Calculated properties

At the GGA-PBEsol level, Zn2SSe (P3m1) shows a frequency of the lowest Γ-point optical mode (negative values denote imaginary frequencies) of 61.05 cm-1 and a mean high-frequency relative permittivity of 6.608.

According to rev-vdW-DF2, ZrPtSSe₃ (Pm, No. 6) has a ⟨d⟩ from the Zr site to its 6 NNs of 2.664 Å.

According to GGA-PBEsol, Ba₂YCu₃O₈ (P4/mmm, No. 123) (under an applied pressure of 2 GPa) has a mean atomic volume of 12 Å3/atom.

According to PET-OMat-S (machine-learned potential), ordered CdS₀.₅Se₀.₅ (P3m1, No. 156) ((101̄0) in-plane biaxial strain of +2.4%, no out-of-plane cell relaxation) has a strain-induced change in total energy of 10.39 meV per atom and an average of the two in-plane principal stresses (tension taken as positive) of 2.352 GPa.

At the r2SCAN meta-GGA level, alpha-bismuth iron oxide shows a maximum atom-resolved spin moment of 3.747 Bohr magnetons. As measured, it has an ordered moment of 3.9 μB (for Fe, give or take 0.2, including the spin that spreads onto neighbouring oxygen, at 5 K, by inelastic neutron scattering, on a single crystal).

According to HSE06@PBE, a two-dimensional structure of ordered GeSe₀.₅Te₀.₅ (biaxially strained in plane by +2%) has a calculated VBM–CBM gap of 1.1 eV.

According to DFT-LDA, ordered WSe₁.₅S₀.₅ (Cm, No. 8) (+3% biaxial strain parallel to (100)) has a hole effective mass m_h* harmonically averaged over directions of 0.641 m₀, a strain-induced change in total energy of 25.17 meV per atom and an average of the two in-plane principal stresses (tension taken as positive) of 6.990 GPa.

According to PBE+D3(BJ), VReSe4 (P-6m2) has a magnetization M of 0.1 μB per atom.

At the GGA-PBEsol level, Nb₃CrN₄ (Imm2, No. 44) (under an applied pressure of 6 GPa) shows a mean atomic volume of 10 Å3/atom.

According to GGA-PBE, Fe₅Mn (P3̄m1, No. 164) has a volumetric mass density of 8.715 g/cm3, a ⟨d_NN⟩ of 2.457 Å, a lattice constant a of 2.464 Å, a unit cell dimension c of 12.11 Å and a ⟨d⟩ from the Mn site to its 12 NNs of 2.462 Å.

At the MACE-MPA-0 (machine-learned potential) level, ScNO4 (I41/amd) shows a frequency of the lowest Γ-point optical mode (negative values denote imaginary frequencies) of 36.19 cm-1.

At the GGA-PBE level, gallium monoarsenide (P6₃/mmc, No. 194) (remark: doubtful: it includes the strain energy of another functional's geometry) shows an E − E_WZ of 342.5 meV per atom.